| Compound | Symmetry | System | measured | Functional | Remark | Result |
|---|---|---|---|---|---|---|
| chalcopyrite CuGaTe<sub>2</sub> | I-42d, no. 122 | substitutional aluminum impurity at the gallium site, 1 of 10 replaced | undoped CuGaTe2 (chalcopyrite, I-42d): band gap 1.23 eV | DFT-PBEsol | - | calculated largest spacing between adjacent energy levels near the Fermi level 0.402 eV; calculated ε(lowest unoccupied) − ε(highest occupied) 0.402 eV |
| Ag<sub>3</sub>PTe<sub>4</sub> | Pmn2<sub>1</sub>, no. 31 | - | - | PET-OMat-S (machine-learned potential) | - | bulk modulus K 37 GPa |
| HfPd9Sn2 | P4/mmm | neutral Pd vacancy (site 1 of 4), 24-atom cell, from the pure elements | - | DFT-PBEsol | - | defect formation enthalpy ΔH<sub>f</sub> 2.4 eV |
| ScSnTe | P4/nmm, no. 129 | (001)-oriented surface, thickness t = 8.8 Å | - | DFT-PBEsol | - | average DOS within approximately ±0.2 eV of the Fermi level 0.971 states/eV per atom |
| A15 V<sub>3</sub>Al | - | - | - | DFT-r2SCAN | - | average DOS within approximately ±0.4 eV of the Fermi level 1.423 states/eV per atom |
| GeSi<sub>5</sub> | R3, no. 146 | neutral antisite silicon on the germanium sublattice (site 1 of 2), 48-atom host supercell | - | DFT (LDA) | - | calculated largest spacing between adjacent energy levels near the Fermi level 0.305 eV; calculated ε(lowest unoccupied) − ε(highest occupied) 0.305 eV |
| KGeH<sub>3</sub> | P2<sub>1</sub>/m, no. 11 | - | - | DFT-PBEsol | - | calculated energy band gap 2.3 eV |
| Ti<sub>3</sub>WSi<sub>8</sub> | C222, no. 21 | neutral missing silicon atom (next to 9 Si, 4 Ti and 1 W), pure-element reservoirs, 24-atom supercell | - | PET-OMat-S (machine-learned potential) | - | defect formation enthalpy ΔH<sub>f</sub> 2.0 eV |
| AgCN4H4 | P-1 | neutral H vacancy (site 3 of 4), 40-atom cell | - | r²SCAN+D3(BJ) | doubtful: differences from other cells or methods may come from unequal k-meshes, smearings or other settings | largest on-site spin moment 0.204 Bohr magnetons |
| Mg<sub>2</sub>Nb<sub>2</sub>O<sub>7</sub> | C2/m, no. 12 | (110)-oriented surface, thickness t = 15.5 Å | - | mTASK | - | E<sub>vac</sub> − E<sub>VBM</sub> 7.3 eV |
| Y3NiIn5 | - | (10-10) film, about 13 Å thick (on the ordered crystal's own axes), with Ga for the outermost In | - | DFT (LDA) | - | average DOS within approximately ±0.2 eV of the Fermi level 0.561 states/eV per atom |
| CePtIn | P-62m, no. 189 | (10-10)-oriented surface, thickness t = 19.5 Å | bulk CePtIn (P-62m): band gap 0 eV (a metal, no gap) | DFT-PBEsol | - | calculated energy band gap 0.0 eV |
| Zr<sub>2</sub>WSi<sub>2</sub> | P4/mbm, no. 127 | (100)-oriented surface, thickness t = 10.0 Å | - | DFT-PBEsol | - | E<sub>vac</sub> − E<sub>F</sub> 4.0 eV |
| CdGa<sub>4</sub>O<sub>7</sub> | C2/c, no. 15 | neutral missing gallium atom (site 2 of 2), 24-atom host supercell | - | GW (G₀W₀@HSE06) | - | calculated largest spacing between adjacent energy levels near the Fermi level 3.677 eV; calculated ε(lowest unoccupied) − ε(highest occupied) 3.677 eV |
| scheelite-type BaMoO<sub>4</sub> | I4<sub>1</sub>/a, no. 88 | - | volume 16.67 Å³/atom (298 K, diffraction) | PET-OMAD-S (machine-learned potential) | - | mean atomic volume 16 A^3/atom |
| AlGaSb<sub>2</sub>O<sub>8</sub> | Cm, no. 8 | - | - | MACE-MPA-0+D3(BJ) (machine-learned potential) | - | formation energy from the elements -2.0 eV atom⁻¹ |
| Sc4Au2AgGa | R-3m | neutral Ga-on-Ag antisite, 32-atom cell, from the pure elements | - | DFT-PBEsol | - | defect formation enthalpy ΔH<sub>f</sub> -0.6 eV |
| Mg2YAg | F-43m | - | - | OFR2 | doubtful: it includes the strain energy of another functional's geometry | formation energy from the elements -0.2 eV atom⁻¹ |
| Hf<sub>5</sub>ZnSb<sub>3</sub> | P6<sub>3</sub>/mcm, no. 193 | neutral missing hafnium atom (7-fold site), 36-atom host supercell | - | DFT-r2SCAN | - | mean outward displacement of first-shell atoms from the defect site -0.136 Å; max. displacement of host atoms 0.208 Å |
| Zr<sub>2</sub>TiSiO<sub>8</sub> | Cmm2, no. 35 | substitutional bismuth impurity at the zirconium site (site 1 of 2), 1 of 8 replaced | - | DFT-HSE06 | - | a 6.513 Å; b lattice parameter 6.555 Å; unit-cell edge length c 6.127 Å; mean dopant–neighbour distance over the 6 closest atoms 2.176 Å; relative variation of the volume per atom 1.024 % |
| InGaZnO<sub>4</sub> | R3m, no. 160 | substitutional rhodium impurity at the indium site, 1 of 4 replaced | - | vdW-DF3-opt1 | - | calculated ε(lowest unoccupied) − ε(highest occupied) 0.528 eV |
| Zr3N4 | R-3m | (11-20) surface, 5.1 Å film | - | DFT-r2SCAN | - | electron affinity (EA) 2.3 eV |
| HPbSeBr | C2/m, no. 12 | neutral missing lead atom, pure-element reservoirs, 24-atom supercell | - | PET-OMat-S (machine-learned potential) | doubtful: it includes the strain energy of another functional's geometry | defect formation enthalpy ΔH<sub>f</sub> 2.1 eV |
| Mg<sub>4</sub>Pt<sub>2</sub>PdAu | R-3m, no. 166 | (10-10)-oriented surface, thickness t = 3.9 Å | - | DFT-r2SCAN | - | E<sub>vac</sub> − E<sub>F</sub> 3.8 eV |